DFT results

Within r²SCAN, FeSc3O6 in Amm2, orthorhombic is found to have a V/N of 11 A^3/atom.

In experiments on CsLi2BS3 (Pnma), the volume is 23.10 Å³/atom (diffraction). CsLi2BS3 in Pnma, orthorhombic was studied in r²SCAN, where its V/N equals 23 A^3/atom.

Within HSE06+D3, Pb3PdO4 in I4mm, tetragonal is found to have a V/N of 18 A^3/atom.

In experiments on SmRhIn2 (Cmcm), the volume is 21.79 Å³/atom (diffraction). Within GGA-PBE, SmRhIn2 in Cmcm, orthorhombic is found to have a V/N of 23 A^3/atom.

Within HSEsol, Ba2SiSe4 in Pnma, orthorhombic is found to have a V/N of 29 A^3/atom.

Sc3NiCuSi in P21/m was studied in r²SCAN, where its V/N equals 18 A^3/atom.

In experiments on KMgSb (P4/nmm), the volume is 31.65 Å³/atom (diffraction). Within r²SCAN, KMgSb in P4/nmm is found to have a V/N of 32 A^3/atom.

Within r²SCAN, Th2Ru2Sn in Cmmm, orthorhombic (ISPIN = 1) is found to have a V/N of 23 A^3/atom.

Experimentally, Ti3Ir (Pm-3n) has a volume of 15.71 Å³/atom (diffraction). Within GGA-PBE, A15 Ti3Ir is found to have a V/N of 16 A^3/atom.

Within r2SCAN+rVV10, Mg5O3(TeO3)2 in R32, rhombohedral is found to have a V/N of 13 A^3/atom.

Rh2CuIn in P4/mmm, tetragonal (ISPIN = 1) was studied in r²SCAN, where its V/N equals 15 A^3/atom.

Within r²SCAN, InNbS2 in P-6m2, hexagonal is found to have a V/N of 20 A^3/atom.